DFT results

double perovskite CoFeLa2O6 in R-3, -2.25% uniaxial strain along [0001] | PET-OMat-S+D3(BJ) (machine-learned potential) | energy relative to the unstrained cell 4.413 meV/atom | uniaxial stress, positive in tension -5.523 GPa
rutile NbO2 in P42/mnm | LDA | density of states within about 0.2 eV of the Fermi level 0.498 states/eV per atom
BaMn2O8 in P-3m1 | PBEsol (remark: doubtful: it includes the strain energy of another functional's geometry) | energy of formation -1.61 eV per atom
O6Pb2TaZr in Fm-3m | r2SCAN | Poisson's ratio (Hill average) 0.386 | longitudinal speed of sound in a polycrystal 5.130 km/s | transverse speed of sound in a polycrystal 2.209 km/s | elastic Debye temperature 309.3 K
USiS in P4/nmm, +1.6% biaxial strain in the (001) plane | LDA | volume 18.1 Å³ per atom [measured: unstrained USiS (P4/nmm): volume 19.59 Å³/atom (diffraction)]
AlGe2O7Sc in C2 | r2SCAN | energy of formation -2.63 eV per atom
Ta2IrAl5 in C2/m, +3.6% uniaxial strain along [010] | AM05 | density of states within about 0.2 eV of the Fermi level 0.557 states/eV per atom
HgTe5Zn4 in R3m, +2% uniaxial strain along [0001] | r2SCAN | volume 30.2 Å³ per atom
FeCo4Pt8 in C2/m, at 8 GPa | PBEsol | spin polarisation near the Fermi level -34.30 % | largest spin moment on one atom 2.984 μB
B4CaO7 in Cmcm, +1.2% biaxial strain in the (001) plane | r2SCAN | lattice constant a 11.17 Å | lattice constant b 7.004 Å | lattice constant c 5.175 Å | density 3.204 g/cm³ | mean distance to the nearest neighbour 1.524 Å | shortest distance from B to its first shell of neighbours 1.409 Å
As2Bi4Se3 in P-3m1, +0.75% uniaxial strain along [1-100] | r2SCAN+D3(BJ) | volume 28.0 Å³ per atom
SeTe4Zn5 in I-4 | r2SCAN | median energy of the optical transitions 4.964 eV